Computed values

Task: estimate the DFT (PBEsol) result for Ga2 Sr1 Tb1 Zn2 (P-3m1, trigonal) (remark: without LO-TO splitting).
Answer: maximum zone-center phonon frequency (no LO-TO splitting) 209 1/cm

Q: What does r2SCAN meta-GGA give for 3C-aluminium nitride (biaxially strained by +1.5% in the (001) plane)?
A: The density is 3.226 g/cm3, the mean NN distance is 1.900 Å, the minimum first-shell distance around Al is 1.900 Å, the distance from aluminum to the furthest atom in its first coordination sphere is 1.900 Å and the lattice strain perpendicular to the (001) planes is -1.642 %.
Measurements on unstrained AlN (P63mc) find a density of 3.257 g/cm³.

Q: What does r2SCAN meta-GGA give for P2 Sc1 Ti1 V2 (I4mm, tetragonal) (with the lattice vectors of ScZrV2P2) (remark: without LO-TO splitting)?
A: The maximum zone-center phonon frequency (no LO-TO splitting) is 359 1/cm.

Task: estimate the DFT (PBEsol) result for Cu1 Te2 Y1 (I-42d, tetragonal).
Answer: lowest zone-center optical phonon frequency (negative if imaginary) 33.30 1/cm

Task: estimate the DFT (PBEsol) result for Ag1 Au2 In2 (P-3m1, trigonal).
Answer: ΔE_f -0.2 eV/atom

Task: estimate the WC result for BaPbS2 (Pm) (on the lattice of BaSnS2).
Answer: calculated electronic band gap 1.2 eV

Task: estimate the MACE-MPA-0 (machine-learned potential) result for Ag1 Cu2 Zn1 (P4/mmm, tetragonal).
Answer: Voigt–Reuss–Hill shear modulus 24.79 GPa, Young's modulus (Voigt–Reuss–Hill average) 68.92 GPa, elastic stiffness coefficient c11 115.1 GPa, elastic stiffness coefficient c12 92.63 GPa, elastic stiffness coefficient c13 105.6 GPa and elastic stiffness coefficient c33 112.1 GPa

Q: What does SCAN+rVV10 give for Cd1 Ge1 Rb2 S4 (I-4, tetragonal)?
A: The average volume per atom is 28 Å^3/atom.

Task: estimate the r2SCAN meta-GGA result for S5 Ta1 V1 (P-1, triclinic).
Answer: ΔE_f -0.8 eV/atom

Q: What does DFT (PBEsol) give for Al1 Bi1 Hf1 (P4/nmm, tetragonal) (with the lattice vectors of MgHfBi) (remark: without LO-TO splitting)?
A: The maximum zone-center phonon frequency (no LO-TO splitting) is 236 1/cm.

Q: What does r2SCAN meta-GGA give for Cd1 S1 Se2 Te1 Zn3 (P1, triclinic) (+1.6% [001] uniaxial strain, lateral dimensions fixed)?
A: The mean NN distance is 2.457 Å, the minimum first-shell distance around Zn is 2.366 Å and the distance from zinc to the furthest atom in its first coordination sphere is 2.628 Å.

Q: What does r2SCAN meta-GGA give for Al4 Cu1 (R-3m, rhombohedral)?
A: The density is 3.818 g/cm3, the mean NN distance is 2.667 Å, the lattice parameter a is 2.785 Å, the unit-cell parameter c is 33.30 Å and the average nearest-neighbor distance at the 12-coordinate Cu site is 2.687 Å.

Task: estimate the r2SCAN meta-GGA result for As2 Ga4 P1 Sb1 (I-4, tetragonal).
Answer: average volume per atom 23 Å^3/atom

Task: estimate the MS1 result for LaScO3 (P21/m).
Answer: CBM effective mass 0.81 m₀

Q: What does EAM (force field) give for Co3 Mo1 (Pmmn, orthorhombic) (remark: doubtful: it relaxed to a cell whose proportions differ from the given one's by over 8%)?
A: The average volume per atom is 12 Å^3/atom.
In experiments on Co3 Mo1 (P63/mmc), the volume is 11.69 Å³/atom (diffraction).

Task: estimate the HSE06 hybrid DFT result for As3 Ga6 P2 Sb1 (P-4m2, tetragonal) (biaxially strained by +3% in the (001) plane).
Answer: lattice parameter a 4.140 Å, unit-cell parameter c 16.62 Å, density 4.820 g/cm3, mean NN distance 2.473 Å, minimum first-shell distance around Sb 2.612 Å and distance from antimony to the furthest atom in its first coordination sphere 2.612 Å

Q: What does DFT (PBEsol) give for Ba2 La1 Nb1 O6 (R-3, rhombohedral) (biaxially strained by +0.8% in the (0001) plane)?
A: The static ε_r is 62.
As measured, unstrained BaLa0.5Nb0.5O3 (alloy) has a static permittivity of 45 (ceramic, microwave frequency).

Q: What does HSE06 hybrid DFT give for Cl2 H2 K1 Na3 O2 (Pm, monoclinic) (remark: doubtful)?
A: The directionally averaged hole effective mass (harmonic mean) is 2.947 m₀.

Task: estimate the PET-OMat-S+D3(BJ) (machine-learned potential) result for O4 Sb1 Sc1 (Cmmm, orthorhombic) (uniaxially strained by +0.8% along [010]).
Answer: elastic strain energy 0.657 meV atom⁻¹ and axial stress under uniaxial loading (tensile positive) 2.140 GPa

Task: estimate the DFT (PBEsol) result for S5 Sn1 Zn4 (Imm2, orthorhombic) (with the lattice vectors of SnZn4Se5).
Answer: lowest zone-center optical phonon frequency (negative if imaginary) -93.13 1/cm

Q: What does PET-OMAD-S (machine-learned potential) give for Ag1 Ga1 Y2 (Fm-3m, cubic)?
A: The Voigt–Reuss–Hill shear modulus is 30.86 GPa, the Young's modulus (Voigt–Reuss–Hill average) is 80.29 GPa, the elastic stiffness coefficient c11 is 94.10 GPa, the elastic stiffness coefficient c12 is 53.66 GPa, the elastic stiffness coefficient c44 is 40.97 GPa and the Poisson's ratio from the Hill-averaged bulk and shear moduli is 0.301.

Task: estimate the r2SCAN meta-GGA result for Ge1 Li2 Pb1 S2 Se2 (Fmm2, orthorhombic) (remark: doubtful).
Answer: directionally averaged hole effective mass (harmonic mean) 0.667 m₀

Task: estimate the PET-MAD-S 1.6+D3(BJ) (machine-learned potential) result for KLiSe (P-6m2).
Answer: elastic stiffness coefficient c44 13.82 GPa, Poisson's ratio from the Hill-averaged bulk and shear moduli 0.207, aggregate compressional wave velocity V_P 4.279 km s⁻¹, transverse sound velocity v_t of the polycrystalline aggregate 2.601 km s⁻¹ and Debye temperature derived from elastic moduli 291.6 K

Task: estimate the r²SCAN+D3(BJ)-ATM result for S3 Se3 Sn2 Zr1 (P3m1, trigonal) (biaxially strained by -0.5% in the (0001) plane).
Answer: average volume per atom 25 Å^3/atom

Q: What does r2SCAN meta-GGA give for Mo2 Ta3 (R-3m, rhombohedral) (remark: doubtful)?
A: The ω_p (basal plane) is 5.681 eV.

Task: estimate the DFT (PBEsol) result for chalcopyrite CuGaTe2 (I-42d).
Answer: average volume per atom 27 Å^3/atom

Q: What does PET-OMat-S (machine-learned potential) give for InGa3N3As (Cm)?
A: The lowest zone-center optical phonon frequency (negative if imaginary) is 72.59 1/cm.

Task: estimate the r2SCAN meta-GGA result for Br1 F4 Li1 (I-4, tetragonal).
Answer: average volume per atom 15 Å^3/atom

Q: What does rVV10 give for Ga2 Na2 S3 Se1 (R3m, rhombohedral) (with the lattice vectors of In2Ga2S3Se)?
A: The calculated electronic band gap is 0.0 eV.

Q: What does DFT-LDA give for hexagonal-diamond Ge (P63/mmc) (started as lonsdaleite)?
A: The average volume per atom is 23 Å^3/atom.
In experiments on Ge (Fd-3m), the volume is 22.64 Å³/atom (298 K, diffraction).

Task: estimate the r2SCAN meta-GGA result for As2 Mg1 (I4122, tetragonal) (applied [110]–[001] shear of +3.6%).
Answer: elastic strain energy 2.646 meV atom⁻¹ and shearing stress 0.972 GPa

Task: estimate the r2SCAN meta-GGA result for FeAsS (P21/c) (at 1.5 GPa).
Answer: Debye temperature derived from elastic moduli 618.8 K